baddeleyite TiO2 / DFT (r2SCAN) / minimum optical phonon frequency ω_min at the Γ point (imaginary modes negative): 132.5 cm⁻¹
Ti2CSi MAX phase, +1% (0001) biaxial strain / DFT (PBEsol) / minimum optical phonon frequency ω_min at the Γ point (imaginary modes negative): 121.3 cm⁻¹
ordered Ta0.5Nb0.5AsO5 (Amm2) / hybrid DFT (HSE06) / minimum optical phonon frequency ω_min at the Γ point (imaginary modes negative): 68.11 cm⁻¹
ordered Sr0.5Ca0.5In2O4 (F-43m) / DFT (PBEsol) / minimum optical phonon frequency ω_min at the Γ point (imaginary modes negative): 91.25 cm⁻¹ / direction-averaged optical dielectric constant: 4.123 / static refractive index n(0) averaged over directions: 2.031 / birefringence n∥ − n⊥ relative to the optic axis: 0.000
ScPd2Zn3 (P6/mmm) / hybrid DFT (HSE06) / minimum optical phonon frequency ω_min at the Γ point (imaginary modes negative): 32.94 cm⁻¹
pyrochlore Lu2V2O7 (Fd-3m), +2.4% uniaxial strain along [110], other dimensions held / DFT (r2SCAN) / minimum optical phonon frequency ω_min at the Γ point (imaginary modes negative): -123.6 cm⁻¹
Fe3CoNi2 (P4/mmm) / DFT (PBEsol) / minimum optical phonon frequency ω_min at the Γ point (imaginary modes negative): 111.5 cm⁻¹
SrAg2SiSSe3 (P1) / DFT (r2SCAN) / minimum optical phonon frequency ω_min at the Γ point (imaginary modes negative): 41.48 cm⁻¹
CaZnGa2 (R-3m) / PET-OMAD-S (machine-learned potential) / minimum optical phonon frequency ω_min at the Γ point (imaginary modes negative): 61.52 cm⁻¹
MnPt7 (Fm-3m) / MACE-MPA-0 (machine-learned potential) (remark: not the ground state) / minimum optical phonon frequency ω_min at the Γ point (imaginary modes negative): 71.28 cm⁻¹
cubic ScF3 / DFT-LDA / minimum optical phonon frequency ω_min at the Γ point (imaginary modes negative): 124.0 cm⁻¹ / direction-averaged optical dielectric constant: 2.276 / static refractive index n(0) averaged over directions: 1.509 / birefringence n∥ − n⊥ relative to the optic axis: 0.000; vs lab value: refractive index 1.4 (single crystal, refractometry at 589 nm)
stannite Cu2ZnGeTe4, uniaxially strained by -3% along [110] / DFT (r2SCAN) / minimum optical phonon frequency ω_min at the Γ point (imaginary modes negative): 54.47 cm⁻¹